Calculated properties

Within rev-vdW-DF2, ScTiB4 [No. 191] is found to have a theoretical band gap Eg of 0.00 eV.

NaLi2AcP2 [No. 164] ((0001)-plane biaxial strain: -4.5%, cell clamped out of plane) was studied in DFT-LDA, where its theoretical band gap Eg equals 0.49 eV.

BaCu2Al3 [No. 191] was studied in HSE, where its theoretical band gap Eg equals 0.00 eV.

Within HSE, LaPt2Ge2 [No. 139] (cell parameters taken from LaNi2Ge2) is found to have a theoretical band gap Eg of 0.00 eV. Measurements on unstrained LaPt2Ge2 (P21/c) find a band gap of 0 eV (a metal, no gap).

VSe [Pnma] was studied in DFT-LDA, where its theoretical band gap Eg equals 0.00 eV.

Within HSE, ZnYSn2 [P4/mmm] is found to have a theoretical band gap Eg of 0.00 eV.

Within MGGAC, In3AlAsP3 [Pmm2] is found to have a theoretical band gap Eg of 2.08 eV.

Within GW (G0W0 from r2SCAN), Cu2HgSiSe3S [Cm] is found to have a theoretical band gap Eg of 0.63 eV.

InGa4AlP6 [P3m1] was studied in HSE, where its theoretical band gap Eg equals 1.81 eV.

Within DD-PBE0, Cs2SrMg2S4 [No. 12] (biaxially strained by +0.8% in the (001) plane) is found to have a theoretical band gap Eg of 4.56 eV.

MgLaCu2 [No. 225] was studied in GGA-PBEsol, where its theoretical band gap Eg equals 0.00 eV.

Within PBEsol+SOC, Ti2CSi MAX phase is found to have a theoretical band gap Eg of 0.00 eV.

Ru2PtCu2Al3 [Cmm2] was studied in HSE, where its theoretical band gap Eg equals 0.00 eV.

Zr2NbVW2 [C2/m] was studied in r²SCAN, where its theoretical band gap Eg equals 0.00 eV.

ZnO2 [Pa-3] was studied in r2SCAN+rVV10, where its theoretical band gap Eg equals 2.86 eV. In the lab, ZnO2 (Pa-3) shows a band gap of 4.6 eV (nanostructure, optical absorption).

K2SrNi2S4 [No. 12] was studied in r²SCAN, where its theoretical band gap Eg equals 0.00 eV.

Within AM05, Ti4TaCu3 [No. 123] is found to have a theoretical band gap Eg of 0.00 eV.

K2O [No. 62] was studied in r²SCAN, where its theoretical band gap Eg equals 2.90 eV.

In2Ga4AlP7 [No. 44] (uniaxial strain ε = -2% along [100]) was studied in HSE, where its theoretical band gap Eg equals 2.05 eV.

Al2BN2P [Imm2] (on the lattice of Ga2BN2P) was studied in DFT-LDA, where its theoretical band gap Eg equals 1.01 eV.

Within DD-RSH-CAM, NaSnP [No. 160] is found to have a theoretical band gap Eg of 0.93 eV. Experimentally, NaSnP (P63mc) has a band gap of 0.95 eV (powder, diffuse reflectance).

MgRhCuGa [No. 47] was studied in HSE (remark: doubtful: it relaxed to a cell whose proportions differ from the given one's by over 8%), where its theoretical band gap Eg equals 0.00 eV.

Rb2CuAgZn2Se4 [No. 12] (uniaxial strain ε = -0.8% along [100]) was studied in SCAN+rVV10, where its theoretical band gap Eg equals 2.00 eV.

Within DFT-LDA, In2GaAlP4 [No. 8] is found to have a theoretical band gap Eg of 1.12 eV. In experiments on Al0.25Ga0.25In0.5P (alloy, F-43m), the band gap is 2.25 eV (disordered alloy, at direct-indirect crossover composition).

Within HSE, Ga5Al3N7P [No. 156] is found to have a theoretical band gap Eg of 0.00 eV.

In2Al3P4As [No. 44] was studied in HSEsol, where its theoretical band gap Eg equals 2.05 eV.

Within r2SCAN+D4, Sr5Se2S2Te [No. 8] is found to have a theoretical band gap Eg of 2.57 eV.

Within mTASK, SnSi5 [No. 10] (cell parameters taken from GeSi5) (remark: doubtful: the gap is so narrow that the bands may be crossed or inverted) is found to have a theoretical band gap Eg of 0.14 eV.

Within AM05+SOC, Sn2Ge5C [No. 35] (biaxially strained by -0.8% in the (100) plane) is found to have a theoretical band gap Eg of 0.00 eV.

Within HSE, Nb3C2P [P63/mmc] is found to have a theoretical band gap Eg of 0.00 eV.

Ta3NbN4O4 [No. 1] was studied in WC, where its theoretical band gap Eg equals 1.68 eV.

MgAsSe3 [No. 148] was studied in HSE06+D3, where its theoretical band gap Eg equals 2.49 eV.